[GW (G0W0@r2SCAN)] PbZn15Ge16O48 (R3), start: r²SCAN: calculated band gap = 3.10 eV
[HSE06] baddeleyite-type NbON (P21/c): calculated band gap = 2.76 eV [experiment: NbON (P21/c): optical gap 2.1 eV (at an unstated temperature, on a film)]
[r2SCAN+rVV10] magnesium cadmium selenide MgCd₂Se₃ (Cmc2₁): crystal density = 4.88 g cm⁻³, energy relative to competing phases = 8 meV per atom, cohesion energy = 3.06 eV/atom
[HSE06] SiAs₄Se₈ (F4̄3m): calculated band gap = 1.03 eV
[PBEsol] Lu4SiS3 (I4/mmm): volume per atom = 19.6 Å^3/atom
[r2SCAN] Mn2CoB2 (P4/mbm), (201) surface: work function φ = 4.86 eV
[HSE06] Cu₂HgGeTeSe₃ (Cm): magnetization M = 0.00 μ_B/atom
[G0W0@r2SCAN] SrCd2Cl6 (Pbcn): calculated difference between the direct and fundamental G0W0 band gaps without excitonic effects = 0.00 eV
[r2SCAN] sodium nickel hydride Na₂NiH₄ (I4/mmm): weighted surface energy of the Wulff shape = 0.25 J m⁻², fractional area of the dominant set of symmetry-equivalent faces on the Wulff polyhedron = 100 %, Wulff shape flatness = 1.14, particle elongation (Gibbs–Wulff construction) = 1, sphericity of the Wulff shape = 0.84, formation energy of a 5 nm nanoparticle = -0.203 eV/atom
[the study of a defect (r2SCAN, against HSE06's band edges)] magnesium zinc nitride Mg₈ZnN₆ (P6₃/mcm), Ge substituting for N: ΔEf of the defect at midgap under optimal growth conditions for its formation = 4.50 eV
[r2SCAN] dysprosium hafnium oxide Dy₂HfO₅ (Cmcm): formation energy from the elements = -3.85 eV/atom
[r2SCAN] yttrium silicide YSi₂ (P6/mmm): average formation energy E_f for a vacancy set = 0.05 eV
[r2SCAN] molybdenum manganese boride Mo₃Mn₃B₈ (Pmm2), (110) face: work function φ = 4.73 eV
[r2SCAN] ThGa₂ intermetallic (P6/mmm): magnetization M = 0.00 μ_B/atom
[the RPA on the rivals' mixture (on r2SCAN's orbitals)] hafnium titanium nitride Hf₂TiN₃ (I4/mmm): energy relative to the competing phase assemblage in the random-phase approximation = 10 meV per atom
[r2SCAN] scandium aluminum nitride Sc₄AlN₃ (P6₃/mmc), neutral missing N atom: total magnetic moment change ΔM upon vacancy formation = 0.00 Bohr magnetons